Ca1 Cl1 I1 (C2/m, No. 12), at 1.5 GPa / HSE06+D3 / volume 32.5 A^3/atom
LiSO3F (C2/m) / SevenNet-l3i5+D3(BJ) (machine-learned potential) / volume 12.9 A^3/atom [experiment: volume 13.50 Å³/atom (diffraction)]
Al1 Cd1 Zr2 (P4/mmm, No. 123) / PET-OMAD-S (machine-learned potential) / bulk elastic modulus 96 GPa
CuSiO3 (Pmma), -1.5% uniaxial strain along [010] / LDA+U (remark: not the ground state) / magnetization M 0.20 μB/atom
delafossite PdCoO2 (R-3m, No. 166) / HISS (remark: without LO-TO splitting) / highest-frequency Γ mode without LO–TO splitting 791 cm-1 [experiment: highest zone-centre phonon 730 cm⁻¹ (delafossite, single crystal)]
rhombohedral bismuth (R-3m, No. 166) / HSE12 / volume 36.0 A^3/atom [experiment: volume 35.39 Å³/atom (diffraction)]
C (Fd-3m), +2.25% shear strain between [001] and [110] / r²SCAN / calculated min. direct gap 5.524 eV [experiment: C (Fd-3m): smallest direct gap 7.06 eV (extrapolated to 0 K, by spectroscopic ellipsometry, on type IIa diamond, or 7.14 eV by another analysis of the spectra)]
Al1 C2 O6 Rb1 (R-3, No. 148), lattice parameters set to KAlC2O6 values / r²SCAN / mean nearest-neighbour (NN) spacing 1.488 angstrom / average of the 6 shortest interatomic distances from the Rb site 2.744 angstrom
La4 P1 Sn1 (P4/mmm, No. 123) / PET-MAD-S 1.6 (machine-learned potential) / ΔHf -0.79 eV/atom
Ir1 Pb1 (P6_3/mmc, No. 194) / HISS / calculated energy band gap 0.00 eV
O6 S1 Sn1 Sr1 (P312, No. 149) / PET-OMat-S (machine-learned potential) / single-crystal elastic constant C44 43.68 GPa / Hill-averaged Poisson ratio 0.274 / longitudinal wave speed cL in a polycrystal 6.155 km/s / isotropic aggregate VS 3.436 km/s / Debye temperature derived from elastic moduli 481.3 K
Mo1 V1 (P4/nmm, No. 129) / HSE / volume 14.1 A^3/atom
zinc oxide (F-43m, No. 216), -1.2% strain applied along the [001] axis / GW (G0W0 from r²SCAN) / calculated min. direct gap 2.285 eV [experiment: unstrained ZnO (zinc blende, F-43m): band gap 3.27 eV]
Al3 Co1 Pt2 (P4/mmm, No. 123), +1.5% [110] uniaxial strain, lateral dimensions fixed / PET-OMAD-S (machine-learned potential) / E(ε) − E(0) 2.544 meV per atom / stress along the uniaxial loading direction (positive for tension) 4.075 GPa
As1 Cu3 K2 P1 Rb1 (R3m, No. 160) / r²SCAN+D4 (remark: doubtful) / CBM effective mass 0.37 m0
GaAlPSb (Pmm2), +2% biaxial strain in the (010) plane / GGA-PBEsol / E(ε) − E(0) 7.888 meV per atom / avg. in-plane stress (+ = tension) 2.606 GPa
Ag1 F6 Pt1 Rb1 (P312, No. 149) / DFT-LDA / calculated min. direct gap 2.027 eV
Sc3VRu4 (P4/mmm) / LAK / volume 16.2 A^3/atom
Hg4 O2 S1 Te1 (Cm, No. 8) / GGA-PBEsol / ΔHf -0.17 eV/atom
Ga1 In2 Zr1 (I4/mmm, No. 139), at 0.5 GPa / DFT-LDA / density of states within about 0.2 eV of the Fermi energy 0.290 states/eV per atom / ⟨vF⟩ 7.383 10⁵ m/s
Hf1 Mo1 Zr1 (P3m1, No. 156) / r²SCAN / ρ0λ along c 5.748 10⁻¹⁶ Ω m²
Al1 Ga1 Pd1 (F-43m, No. 216) / DFT-LDA (remark: without LO-TO splitting) / highest-frequency Γ mode without LO–TO splitting 260 cm-1
Al5P3Se3 (Pmm2) / GGA-PBEsol / ΔHf -0.68 eV/atom
Ga4Te5Se (P1) / PET-OMat-S (machine-learned potential) / ΔHf -0.37 eV/atom